Task: estimate the r2SCAN+U result for Cs<sub>3</sub>MnO<sub>4</sub> (P2<sub>1</sub>/m).
Answer: mass density 4.51 g/cm3 and decomposition energy ΔE<sub>d</sub> (compound minus competing phases) 22 meV per atom

Task: estimate the PBE result for Ta<sub>2</sub>Nb<sub>4</sub>Si<sub>3</sub> (I4/mcm).
Answer: net spin moment 0.00 μB per atom

Task: estimate the r2SCAN result for Li<sub>2</sub>CaNi<sub>9</sub> (R-3m).
Answer: volume 12.8 Å³ per atom

Q: What does r2SCAN give for EuCoO3 (Pnma)?
A: The calculated VBM–CBM gap is 0.00 eV.

Task: estimate the r2SCAN result for K<sub>2</sub>Cd(N<sub>3</sub>)<sub>4</sub> (I-4).
Answer: formation enthalpy 0.14 eV per atom

Task: estimate the r2SCAN+U result for NaFeRhO<sub>4</sub> (Pc).
Answer: mass density 4.62 g/cm3

Q: What does PBE give for HoCo₂B₂ (I4/mmm, #139) (remark: 4f moments left out)?
A: The net spin moment is 0.00 μB per atom.

Q: What does r2SCAN give for Ti<sub>2</sub>Cu<sub>4</sub>Sn<sub>3</sub> (P3m1)?
A: The net spin moment is 0.00 μB per atom.

Q: What does the Bethe-Salpeter equation (on r2SCAN's bands, from HSE06's gap) give for LiPbBr<sub>3</sub> (R3c) (gap: HSE06)?
A: The excitation energy of the lowest bright exciton (using the HSE06 band gap) is 3.75 eV.

Task: estimate the r2SCAN result for C15 LaRh<sub>2</sub> (Fd-3m) (element: H).
Answer: calculated E<sub>g</sub> (H-filled) 0.00 eV

Task: estimate the PBE result for Pd<sub>7</sub>Pt (Fm-3m).
Answer: formation enthalpy -0.02 eV per atom

Q: What does r2SCAN give for Zr<sub>2</sub>Mn<sub>3</sub>Si (R-3m)?
A: The maximum local moment m<sub>max</sub> is 3.01 Bohr magnetons, the saturation magnetisation μ_0M_s is 0.20 T, the absolute DOS spin polarization at E<sub>F</sub> is 17 % and the energy gain of the FM state over the most stable alternative spin configuration is -76 meV per magnetic atom.

Task: estimate the r2SCAN result for KRuO<sub>3</sub> (P6<sub>3</sub>/mmc).
Answer: mass density 4.74 g/cm3, decomposition energy ΔE<sub>d</sub> (compound minus competing phases) -19 meV per atom and cohesive energy E<sub>c</sub> 4.56 eV per atom

Q: What does r2SCAN give for Be(OH)2 (P212121)?
A: The volume is 7.3 Å³ per atom.
When it is measured, the volume is 7.36 Å³/atom (50 K, diffraction).

Q: What does r2SCAN give for Cs<sub>3</sub>K<sub>4</sub>Pb<sub>8</sub> (R-3m)?
A: The volume is 45.4 Å³ per atom.

Task: estimate the r2SCAN+rVV10 result for AgInSnSe<sub>4</sub> (Imma).
Answer: mass density 6.06 g/cm3, decomposition energy ΔE<sub>d</sub> (compound minus competing phases) -1 meV per atom and cohesive energy E<sub>c</sub> 3.35 eV per atom